optB88-vdW run on Cs2AgSbCl6 double perovskite (Fm-3m) finished: formation energy = -1.55 eV per atom
LAK run on ordered LiBr0.25Cl0.75 (Pm-3m) finished: volume = 17.8 Å³ per atom
r2SCAN+rVV10 run on ordered CdS0.5Te0.5 (P-4m2) finished: mean electron effective mass = 0.11 electron masses
PBEsol run on wulfenite (PbMoO4) finished: volume = 14.7 Å³ per atom [measured: volume = 14.90 Å³/atom (diffraction)]
PET-OMAD-S (machine-learned potential) run on ZnTe, biaxially strained by -1% in the (001) plane finished: volume = 27.8 Å³ per atom [measured: unstrained ZnTe (F-43m): volume = 28.08 Å³/atom (diffraction)]
PET-OMAD-S (machine-learned potential) run on B2 CaCd (Pm-3m) finished: shear modulus (Hill average) = 19.81 GPa, Young's modulus (Hill average) = 50.26 GPa, elastic constant C11 = 50.42 GPa, elastic constant C12 = 29.07 GPa, elastic constant C44 = 29.94 GPa, Poisson's ratio (Hill average) = 0.269
PET-OMAD-S (machine-learned potential) run on fluorite-type AuIn2, at 4 GPa finished: volume = 22.1 Å³ per atom [measured: AuIn2 (Fm-3m) at ambient pressure: volume = 22.91 Å³/atom (diffraction)]
LDA run on cubic ZnS, biaxially strained by -1.2% in the (001) plane finished: energy relative to the unstrained cell = 1.748 meV/atom, mean in-plane stress, positive in tension = -1.265 GPa
PET-MAD-S 1.6 (machine-learned potential) run on MgCNi3 (Pm-3m), biaxially strained by +2% in the (001) plane (remark: without LO-TO splitting) finished: highest zone-center phonon frequency = 647 cm⁻¹
LDA run on PbCdSe2 (R-3m) (remark: doubtful: the gap is so narrow that the bands may be inverted) finished: hole mass (harmonic mean over directions) = 0.389 m_e
PET-OMat-S (machine-learned potential) run on antifluorite Li2Se, biaxially strained by -1% in the (111) plane finished: mean lattice thermal conductivity at 300 K = 9.673 W/(m K), lattice thermal conductivity across the c axis at 300 K = 9.871 W/(m K), lattice thermal conductivity along the c axis at 300 K = 9.279 W/(m K), mean lattice thermal conductivity at 300 K with a single isotope of each element = 10.43 W/(m K)
WC run on zinc-blende ZnO finished: volume = 11.8 Å³ per atom [measured: ZnO (P63mc): volume = 11.90 Å³/atom (298 K, diffraction)]